{"formula": "tetragonal Mg-Ag-Zn compound MgAg6Zn", "sg": "P4/mmm", "xc": "PET-OMAD-S (machine-learned potential)", "formation energy [eV/atom]": -0.10}
{"formula": "monoclinic TiMoS4 (titanium molybdenum sulfide)", "sg": "Cm", "xc": "optB88-vdW", "formation energy [eV/atom]": -1.18}
{"formula": "tetragonal BaAl2HfO6 (barium aluminum hafnium oxide)", "sg": "I-42m", "xc": "r²SCAN", "formation energy [eV/atom]": -3.23}
{"formula": "hexagonal Sn-Au compound SnAu", "sg": "P63/mmc", "xc": "GGA-PBEsol", "formation energy [eV/atom]": -0.04, "measured": "formation enthalpy = -30.5 kJ/mol, or -0.158 eV per atom (at 273 K, by metal solution calorimetry)"}
{"formula": "rhombohedral W-Co-Ni compound W4CoNi", "sg": "R-3m", "xc": "GGA-PBEsol", "formation energy [eV/atom]": 0.76}
{"formula": "trigonal CdAl2SnO6 (cadmium aluminum tin oxide)", "sg": "P-3m1", "xc": "PBEsol+D3(BJ)", "remark": "doubtful: it includes the strain energy of another functional's geometry", "formation energy [eV/atom]": -2.09}
{"formula": "Ge3Si5", "sg": "Pm", "xc": "GGA-PBE", "formation energy [eV/atom]": 0.03}
{"formula": "hexagonal Tl-Al compound Tl3Al", "sg": "P-6m2", "xc": "GGA-PBE", "formation energy [eV/atom]": 0.15}
{"formula": "B2 CuZr", "xc": "r²SCAN", "formation energy [eV/atom]": -0.12}
{"formula": "tetragonal Pb2HfSnO6 (lead hafnium tin oxide)", "sg": "I4mm", "xc": "AM05", "formation energy [eV/atom]": -1.99}
{"formula": "monoclinic Al1 O7 Si2 Y1", "sg": "C2", "xc": "GGA-PBE", "formation energy [eV/atom]": -3.03}
{"formula": "orthorhombic Cd3 S1 Se2", "sg": "Immm", "xc": "r²SCAN", "formation energy [eV/atom]": -0.68}
{"formula": "rhombohedral TiNbS4 (titanium niobium sulfide)", "sg": "R-3m", "xc": "GGA-PBEsol", "formation energy [eV/atom]": -0.91}
{"formula": "hexagonal I2 Mo1 P2 V1", "sg": "P-6m2", "xc": "r2SCAN+rVV10", "formation energy [eV/atom]": -0.10}
{"formula": "hexagonal TlBiS2 (thallium bismuth sulfide)", "sg": "P-6m2", "xc": "GGA-PBEsol", "formation energy [eV/atom]": -0.11}
{"formula": "La2Mn2O7", "sg": "Fd-3m", "xc": "vdW-DF-cx", "remark": "doubtful: it includes the strain energy of another functional's geometry", "formation energy [eV/atom]": -2.79}
{"formula": "tetragonal Ca2TiSnO6 (calcium titanium tin oxide)", "sg": "P4mm", "xc": "GGA-PBEsol", "formation energy [eV/atom]": -2.72}
{"formula": "monoclinic C4 Ge4 Pb3 Si5", "sg": "Pm", "xc": "PET-OMat-S (machine-learned potential)", "formation energy [eV/atom]": 0.47}
{"formula": "monoclinic ZrTi2PtSi4 (zirconium titanium platinum silicide)", "sg": "Pm", "xc": "PET-OMat-S (machine-learned potential)", "formation energy [eV/atom]": -0.63}
{"formula": "monoclinic Ge1 O4 Ti1", "sg": "P21/c", "xc": "r²SCAN", "formation energy [eV/atom]": -2.53}
{"formula": "orthorhombic CdSnO2 (cadmium tin oxide)", "sg": "Cmc21", "xc": "GGA-PBE", "remark": "doubtful: it includes the strain energy of another functional's geometry", "formation energy [eV/atom]": -1.03}
{"formula": "YSc3In3N7", "sg": "R3m", "xc": "BLYP", "remark": "doubtful: it includes the strain energy of another functional's geometry", "formation energy [eV/atom]": -1.03}
{"formula": "monoclinic Au3CuSi4 (gold copper silicide)", "sg": "P2/m", "xc": "LDA", "remark": "doubtful: it includes the strain energy of another functional's geometry", "formation energy [eV/atom]": 0.07}
{"formula": "monoclinic As3 Ga2 In2 Sb1", "sg": "Cm", "xc": "GGA-PBEsol", "remark": "doubtful: it includes the strain energy of another functional's geometry", "formation energy [eV/atom]": -0.17}